Calculated properties

Formula  Space group  System  Theory  Volume [Å³ per atom]  experiment
Al<sub>4</sub>PAsSb<sub>2</sub>  #160  -  PET-OMAD-S (machine-learned potential)  25.2  -
CaGa4P4S  R3m  -  PET-MAD-S 1.6 (machine-learned potential)  22.0  -
Al1 F4 Ga2 In1 O4  Amm2, orthorhombic  -  LDA  11.7  -
zinc-blende AlP  -  -  GFN1-xTB (tight binding)  21.5  -
B2 FeAl  -  -  OFR2  11.5  volume 12.32 Å³/atom (diffraction)
Al<sub>3</sub>BP<sub>3</sub>As  #25  +1.5% isotropic strain within the (001) plane  optB86b-vdW  19.1  -
BiSbTe<sub>5</sub>  #8  -  LDA  34.5  -
WZ InAs  -  uniaxial [11-20] strain of +1%  HISS  28.0  unstrained InAs (F-43m): volume 27.79 Å³/atom (diffraction)